Compound  Space group  Case  Method  Calculated Eg [eV]  experiment
ScCu2AlO4  No. 12  +6.75% [010]/[100] shear strain  DFT-PBE  1.99  -
ordered PbS0.5Se0.5  No. 115  -  hybrid DFT (HSE06)  0.84  PbS0.5Se0.5 (alloy, Fm-3m): band gap 0.33 eV (300 K)
ordered Sc0.5Ga0.25Al0.25N  No. 156  -3% (0001) biaxial strain  DFT-PBE  2.88  -
ordered In0.5Al0.5Se  No. 8  uniaxially strained by +1% along [100]  PBE0@PBE  2.23  -
KCdCO3F  P-6m2  -  hybrid DFT (HSE06)  3.55  optical gap 5.11 eV (powder, diffuse reflectance)
Sr2TiSnO6  No. 123  -  TPSS  2.87  -
YAlO3  No. 140  -  DFT-PBEsol  3.62  -
Hf3Nb3Al6C10  No. 164  -  DFT (r2SCAN)  0.00  -
luzonite-type Al0.25Ga0.75As  -  -  HSE06@PBE  1.23  Al0.25Ga0.75As (alloy, F-43m): band gap 1.81 eV (film, 300 K, direct, reflectivity)
Li6CoAs2  No. 189  -  DFT (LDA)  0.00  -
rock-salt VH  -  -  HSEsol  0.00  -
HfNbCr2Mo4  P4/mmm  +2% uniaxial strain along [001]  DFT-PBEsol  0.00  -
Bi2RuAlO6  P4/mmm  -  BLYP  0.00  -
ordered ZnS0.5Te0.5  No. 160  -  DFT (r2SCAN)  0.82  ZnS0.5Te0.5 (alloy): band gap 2.36 eV
ordered CsCl0.5Br0.5  No. 123  (001)-plane biaxial strain: +3%, cell clamped out of plane  GW (G₀W₀@PBEsol)  6.88  -
GaAl2P3  No. 119  +1% (100) biaxial strain  rSCAN  1.86  -
ordered In0.75Ga0.25Se  No. 156  uniaxially strained by -2% along [11-20]  HSE06@PBE  1.13  -
2H-CuGaO2  No. 194  -  GW (G₀W₀@PBEsol)  2.27  CuGaO2 (delafossite): optical gap 3.6 eV (direct absorption edge)
ordered Cd0.75Zn0.25S  No. 156  -  mBJ  2.89  -
4H-ZnS  P63mc  -3% biaxial strain in the (0001) plane  DFT-PBE  2.06  unstrained ZnS (4H, P63mc): band gap 3.85 eV
3C-SiC  F-43m  +2% uniaxial strain along [001], other dimensions held  GW (G₀W₀@LDA)  2.19  unstrained SiC (3C, F-43m): band gap 2.4 eV (300 K)
fluorite CaF2  -  -  WC  7.31  band gap 12.0 eV (approximate value)
Bi2Te2Se  -  sheet  r²SCAN+D3(BJ)  1.16  -
ordered GaSe0.875S0.125  No. 156  +1% (0001) biaxial strain  HSE06@PBE  1.28  -